Simulation summary

Pb6S3SeTe2 in C2/m by PET-MAD-S 1.6 (machine-learned potential) → frequency of the lowest Γ-point optical mode (negative values denote imaginary frequencies) 24.18 cm-1
NbV in Cmmm by MACE-MPA-0 (machine-learned potential) → frequency of the lowest Γ-point optical mode (negative values denote imaginary frequencies) 165.9 cm-1
PbSb2O6 in P-31m, at 4.5 GPa by PBE → frequency of the lowest Γ-point optical mode (negative values denote imaginary frequencies) 86.10 cm-1, average high-frequency dielectric constant 4.506, long-wavelength index of refraction (isotropic average) 2.123, birefringence (ne − no) -0.054; vs measured: PbSb2O6 (P-31m) at ambient pressure: refractive index = 2.092 (at 589 nm, in the basal plane, immersion in Cargille liquids)
fluorite-type AuGa2 by LDA → frequency of the lowest Γ-point optical mode (negative values denote imaginary frequencies) 149.0 cm-1
HfTiZr2O8 in I-42m by PBE → frequency of the lowest Γ-point optical mode (negative values denote imaginary frequencies) 98.61 cm-1, average high-frequency dielectric constant 5.587, long-wavelength index of refraction (isotropic average) 2.364, birefringence (ne − no) -0.166
ordered Ga0.5Al0.5P in Pmc2_1 by PBEsol → frequency of the lowest Γ-point optical mode (negative values denote imaginary frequencies) 73.61 cm-1, average high-frequency dielectric constant 9.411, long-wavelength index of refraction (isotropic average) 3.068
Cd4As2S in P3m1 by PBEsol → frequency of the lowest Γ-point optical mode (negative values denote imaginary frequencies) -26.09 cm-1
YAlPAs in R3m, in the unit cell of InAlPAs by PBEsol → frequency of the lowest Γ-point optical mode (negative values denote imaginary frequencies) -31.68 cm-1, average high-frequency dielectric constant 9.578, long-wavelength index of refraction (isotropic average) 3.095
LaYAl2O6 in P4/mmm by SevenNet-l3i5 (machine-learned potential) → frequency of the lowest Γ-point optical mode (negative values denote imaginary frequencies) -162.4 cm-1
copper gallium sulfide in R-3m by PBEsol → frequency of the lowest Γ-point optical mode (negative values denote imaginary frequencies) 106.8 cm-1
beta-hafnium nitride chloride by r2SCAN+rVV10 → frequency of the lowest Γ-point optical mode (negative values denote imaginary frequencies) 110.2 cm-1
ZrSi3O8 in Cmmm by PET-OMat-S (machine-learned potential) → frequency of the lowest Γ-point optical mode (negative values denote imaginary frequencies) -79.35 cm-1
BaPbPBr in Pmm2 by r2SCAN → frequency of the lowest Γ-point optical mode (negative values denote imaginary frequencies) -35.85 cm-1
rutile (titanium dioxide) by PW91 → frequency of the lowest Γ-point optical mode (negative values denote imaginary frequencies) -56.92 cm-1
Ca2CoAg in P4/mmm by MACE-MPA-0 (machine-learned potential) → frequency of the lowest Γ-point optical mode (negative values denote imaginary frequencies) 85.79 cm-1
zirconium silicate in F-43m, biaxially strained by -0.5% in the (110) plane by LDA → frequency of the lowest Γ-point optical mode (negative values denote imaginary frequencies) -39.29 cm-1
ordered MgS0.25Se0.5Te0.25 in Amm2 by LDA → frequency of the lowest Γ-point optical mode (negative values denote imaginary frequencies) 44.82 cm-1, average high-frequency dielectric constant 4.933, long-wavelength index of refraction (isotropic average) 2.221
Sn3SSe2 in Immm by rev-vdW-DF2 → frequency of the lowest Γ-point optical mode (negative values denote imaginary frequencies) -58.84 cm-1
HfNbO4 in I4_1/a by SevenNet-0 (machine-learned potential) → frequency of the lowest Γ-point optical mode (negative values denote imaginary frequencies) 41.09 cm-1
HgZnSTe in R3m, at 2 GPa by PBE → frequency of the lowest Γ-point optical mode (negative values denote imaginary frequencies) 30.08 cm-1
copper monotelluride, 2D form, both in-plane lattice constants changed by +4.5% by PET-OMat-S (machine-learned potential) → frequency of the lowest Γ-point optical mode (negative values denote imaginary frequencies) 59.66 cm-1
TaSbO5 in C2/m by SevenNet-l3i5 (machine-learned potential) → frequency of the lowest Γ-point optical mode (negative values denote imaginary frequencies) 25.72 cm-1
manganese(II) bromide, 2D form by MACE-MPA-0 (machine-learned potential) → frequency of the lowest Γ-point optical mode (negative values denote imaginary frequencies) 71.04 cm-1
CrNbS4 in P-6m2, external pressure of 8 GPa by rVV10 (remark: doubtful) → frequency of the lowest Γ-point optical mode (negative values denote imaginary frequencies) 42.55 cm-1
AuAgSc2 in Fm-3m by MACE-MPA-0 (machine-learned potential) → frequency of the lowest Γ-point optical mode (negative values denote imaginary frequencies) 41.10 cm-1
CdBr2, sheet by r2SCAN → frequency of the lowest Γ-point optical mode (negative values denote imaginary frequencies) 75.29 cm-1
Ag2CuAl in P4/mmm, external pressure of 16 GPa by EAM (force field) → frequency of the lowest Γ-point optical mode (negative values denote imaginary frequencies) 128.6 cm-1
ZrPCl in P-4m2 by PBEsol → frequency of the lowest Γ-point optical mode (negative values denote imaginary frequencies) -50.24 cm-1
germanium dioxide in I4_1/amd by PBE → frequency of the lowest Γ-point optical mode (negative values denote imaginary frequencies) 179.6 cm-1
orthorhombic nickel germanide in Pnma by PBEsol → frequency of the lowest Γ-point optical mode (negative values denote imaginary frequencies) 107.5 cm-1
ordered In0.5Ga0.5Sb in P3m1, external pressure of 6 GPa by PET-OMAD-S (machine-learned potential) → frequency of the lowest Γ-point optical mode (negative values denote imaginary frequencies) 18.98 cm-1
2H-gallium antimonide, biaxially strained by -3% in the (10-10) plane by PBEsol → frequency of the lowest Γ-point optical mode (negative values denote imaginary frequencies) 25.52 cm-1